Computed values

Task: estimate the r2SCAN+rVV10 result for tetragonal Hf₂Co₂Au (P4/mbm, tetragonal).
Answer: density of states within about 0.2 eV of the Fermi energy 0.901 states/eV per atom

Task: estimate the HSE06 hybrid DFT result for the V(Ga)× defect (next to 4 Al and 8 Ga) in tetragonal Ga₆AlSn (P4/mmm, tetragonal) (32-atom cell) (remark: doubtful).
Answer: density of states within about 0.4 eV of the Fermi energy 0.425 states/eV per atom

Q: What does r2SCAN+SOC give for rhombohedral Ag₅Cu₄ (R3, rhombohedral)?
A: The density of states within about 0.4 eV of the Fermi energy is 0.273 states/eV per atom.

When HfPdSi (Pnma) is measured, a = 6.57, b = 3.874, c = 7.565 Å (diffraction, on the paper's own axes).
Task: estimate the r2SCAN meta-GGA result for orthorhombic HfPdSi (Pnma, orthorhombic).
Answer: lattice parameter along the a axis 6.579 Å, unit-cell parameter b 3.861 Å and lattice parameter c 7.568 Å